Computed values

| Formula | Space group | System | lab value | Method | Calculated E_g (direct) [eV] |
|---|---|---|---|---|---|
| sodium germanate | Cmc2₁, orthorhombic | - | - | HSE06@PBE | 5.063 |
| ordered AlP₀.₅As₀.₅ | P3m1, trigonal | - | - | GW (G₀W₀@PBE) | 2.948 |
| wurtzite MgO | P63mc | - | MgO (rock salt, Fm-3m): band gap 7.7 eV | GW (G₀W₀@PBE) | 5.671 |
| In4GaAlN6 | P3m1 | - | - | HSE06@PBE | 1.165 |
| BaZrO3 | Pm-3m | on the lattice of BaTiO3 | unstrained BaZrO3 (cubic perovskite, Pm-3m): smallest direct gap 5.3 eV (Γ-Γ) | DFT-PBE | 3.482 |
| ZrTiO4 | C2/m | +1.6% uniaxial strain along [010] | unstrained ZrTiO4 (alloy, Pbcn): band gap 3.65 eV (diffuse reflectance at room temperature) | DFT-PBE | 3.375 |
| ε-indium monoselenide | - | -2% biaxial strain in the (0001) plane | unstrained InSe (P-6m2): band gap 1.31 eV (4 K, near-band-edge photoluminescence peak) | optB88-vdW | 0.568 |
| Ti2SiO6 | C2 | -3% uniaxial strain along [001] | - | hybrid DFT (HSE06) | 5.470 |
| natisite-type lithium titanium silicate | - | +1.5% biaxial strain in the (001) plane, other dimensions held | - | HSEsol | 5.389 |
| 1T-SnSe2 | P-3m1 | -1% biaxial strain in the (0001) plane | unstrained SnSe2 (CdI2 type, P-3m1): smallest direct gap 1.62 eV (single crystal, 300 K, forbidden direct transitions, optical absorption edge) | HSE06@PBE | 1.734 |
| GaInBN₃ | P3m1, trigonal | - | - | GW (G₀W₀@PBE) | 1.526 |
| KCa₄AsO₃ | P6̄m2, hexagonal | -2% biaxial strain in the (10-10) plane | - | HSE06@PBE | 2.283 |